Simulation summary

Within r²SCAN+D3(BJ)-ATM, N_{C} in a sheet of Sc4C2F3 (site fraction 1/8) is found to have a workfunction of 3.72 eV.
Within HSE, Pt substituting for Cu in CuPS3 [P42/mnm] (25% Pt) (remark: doubtful: the run may have ended in a false, metastable or unconverged electronic or spin state) is found to have a calculated largest energy gap near the Fermi level of 1.074 eV and a calculated highest occupied to lowest unoccupied eigenvalue gap of 0.000 eV. In experiments on undoped CuPS3 (P42/mnm), the band gap is 2.2 eV (298 K, UV-vis diffuse reflectance).
As_{Se} (site 6 of 7) in Sn3GeSSe7 [P3m1, No. 156] (site fraction 1/21) was studied in rVV10 (remark: doubtful: it relaxed to a cell whose proportions differ from the given one's by over 8%), where its substitution energy equals 1.31 eV.
Within GGA-PBEsol, Ba3InSb2O9 [P-3m1, No. 164] is found to have a C33 of 241.3 GPa, a C44 of 83.32 GPa and a Hill-averaged Poisson ratio of 0.259.